Simulation summary

* C15 NbCo₂, ε_biax = -3% in the (001) plane: PET-OMat-S (machine-learned potential) average volume per atom 12.3 Å³/atom [measured: unstrained NbCo2 (Fd-3m): volume = 12.95 Å³/atom (diffraction)]
* lithium vanadium fluoride (LiVF₃) (R-3), ε_biax = -1.5% in the (0001) plane: WC calculated minimum direct energy gap 2.192 eV